Pb5Bi17O23(PO4)5 (Cm): theory against experiment

Volume. In the lab it is 15.43 Å³/atom (diffraction). Calculations give 15.67 Å³/atom with r2SCAN meta-GGA.